Calculated properties

formula; space group; case; method; average volume per atom [A^3/atom]; measured
cubic NbRu2Ir; Fm-3m, no. 225; -; rSCAN; 14.9; -
TiCoGa5; P4/mmm; -1% uniaxial strain along [001]; rev-vdW-DF2; 15.3; -
trigonal RhCo2; P-3m1, no. 164; biaxially strained by +2% in the (0001) plane; SevenNet-l3i5 (machine-learned potential); 12.4; -
rutile TiO2; -; biaxially strained by +1.5% in the (100) plane; GFN1-xTB (tight binding); 9.4; unstrained TiO2 (P42/mnm): volume = 10.41 Å³/atom (diffraction)
NaLiNb2O6; R3; -; WC; 12.0; -
PrTiO3; R-3c; +2% biaxial strain in the (0001) plane; PBE; 12.4; -
TiNbGe4; F222; at 10 GPa; r2SCAN; 15.0; -
α-quartz SiO2; -; -; PBE; 13.4; volume = 12.56 Å³/atom (298 K, diffraction)